Computed values

formula & space group & system & method & remark & result & experimental value \\
\hline
ordered Ge$_{0.9}$Si$_{0.1}$ & R3m & - & PET-OMat-S (machine-learned potential) & without LO-TO splitting & highest zone-center phonon 376 cm⁻¹ & - \\
ordered Mg$_{0.5}$Zn$_{0.5}$WO$_{3}$ & R3 & - & r2SCAN & - & formation energy -2.00 eV per atom & - \\
chalcopyrite copper indium disulfide & - & - & PBE & doubtful: so small a gap may close between the k-points & computed band gap 0.04 eV & band gap 1.55 eV (chalcopyrite, single crystal, optical absorption) \\
CdC12 & - & sheet & LDA & - & computed band gap 0.00 eV & - \\
Li$_{8}$O$_{6}$V & R$\bar{3}$ & +0.75% biaxial strain in the (0001) plane & PW91 & - & largest spin moment on one atom 0.941 μB & - \\
Ba$_{2}$O$_{6}$SnZr & P4/mmm & +2.4% biaxial strain in the (001) plane & PBEsol & - & energy relative to the unstrained cell 15.46 meV/atom; mean in-plane stress, positive in tension 7.142 GPa & - \\
SnSi11 & C222 & +0.75% biaxial strain in the (001) plane & GFN1-xTB (tight binding) & - & density of states within about 0.4 eV of the Fermi level 0.510 states/eV per atom; energy relative to the unstrained cell 1.507 meV/atom; mean in-plane stress, positive in tension 1.810 GPa & - \\
MoRu & R$\bar{3}$m & - & PBEsol & - & density of states within about 0.2 eV of the Fermi level 1.045 states/eV per atom & - \\